First-principles data

| formula | space group | system | functional | remark | volume [Å³ per atom] | experiment |
|---|---|---|---|---|---|---|
| Ta2NbCN2 | #6 | - | DFT (PBE) | - | 11.8 | - |
| Co3Mn | Pm-3m | +0.5% biaxial strain in the (001) plane | DFT (PBEsol) | doubtful | 10.1 | - |
| fluorite-type PtSn2 | Fm-3m | - | DFT (PBEsol) | - | 22.4 | volume = 22.25 Å³/atom (diffraction) |
| ZrNbRu2Si2 | Pm | +2% biaxial strain in the (010) plane | PET-OMat-S (machine-learned potential) | - | 15.7 | - |
| ordered GaP0.5As0.5 | #6 | - | GFN1-xTB (tight binding) | - | 23.2 | - |
| MnN | #119 | - | PET-OMat-S (machine-learned potential) | - | 10.0 | - |
| Pd2GeIn | C222 | - | DFT (PBEsol) | - | 17.0 | - |
| Sc5Al2N7 | R-3m | - | DFT (PBE) | - | 10.6 | - |
| Cu | - | - | MEAM (force field) | - | 11.8 | volume = 11.81 Å³/atom (diffraction) |
| Al3NPAs | #156 | - | PET-MAD-S 1.6 (machine-learned potential) | - | 17.6 | - |
| Li3Zn | #225 | - | DFT (PBE) | - | 16.5 | - |
| PbLaFeTiO6 | #216 | - | DFT (r2SCAN) | - | 12.2 | - |
| HfCoSi | #216 | - | DFT (LDA) | - | 15.2 | - |
| LiSr2InSb2 | #31 | - | PET-MAD-S 1.6 (machine-learned potential) | - | 30.9 | - |
| Bi3Se4 | #166 | uniaxial [1-100] strain of +1.6% | PBE+D3(BJ) | - | 28.2 | unstrained Bi3Se4 (R-3m): volume = 29.67 Å³/atom (diffraction) |
| orthorhombic CaTiO3 | #62 | - | DFT (r2SCAN) | - | 11.2 | volume = 11.18 Å³/atom (298 K, diffraction) |